Task: estimate the r²SCAN+D3(BJ) result for ZrPt7Ge2 (I4/mmm).
Answer: formation energy -0.7 eV per atom

Q: What does r²SCAN+SOC give for a (001) slab of Sc5BiSe4 (Immm) (9.7 Å film)?
A: The work function is 3.1 eV.

Q: What does SCAN give for cadmium replacing molybdenum in Chevrel-phase Mo3Se4 (1 in 12)?
A: The theoretical gap between filled and empty levels is 0.000 eV.

Task: estimate the r²SCAN-L result for IrPb (Cmcm) (remark: doubtful: it includes the strain energy of another functional's geometry).
Answer: formation energy 0.2 eV per atom

Q: What does DFT (r2SCAN) give for InAl4N2P3 (R3m)?
A: The lattice constant a is 3.649 Å and the lattice constant c is 44.87 Å.

Task: estimate the hybrid DFT (HSE06) result for barium disilicide (P6/mmm).
Answer: theoretical band gap 0.0 eV
Experimentally, BaSi2 (Pnma) has a band gap of 1.24 eV (diffuse reflectance).

Q: What does DFT (r2SCAN) give for a neutral palladium vacancy (site 2 of 5) in MnPd14Au (P4/mmm) (32-atom cell)?
A: The density of states within about 0.4 eV of the Fermi level is 1.091 states/eV per atom, the spin polarisation near the Fermi level is -23.08 %, the net spin moment of the cell is 17.38 μB and the largest spin moment on one atom is 4.351 μB.

Task: estimate the hybrid DFT (HSE06) result for a film, in (0001) orientation, of Au3Cu (about 12 Å thick ({0001} on the underlying hexagonal axes), with Pd for the outermost Au).
Answer: density of states within about 0.2 eV of the Fermi level 0.330 states/eV per atom